compound, space group, system, functional, mean atomic volume [Å³/atom], experimental value
ordered CuIn₀.₅Ga₀.₅S₂, "I4̄2m, no. 121", at 3 GPa, PBEsol, 19, -
InTe, Pm-3m, -, MS0, 27, InTe (Fm-3m): volume = 29.22 Å³/atom (diffraction)
YNb2Al4, I4/mmm, -, HSE06, 18, -
LuInCu2Te4, P2/m, -, PBEsol, 26, -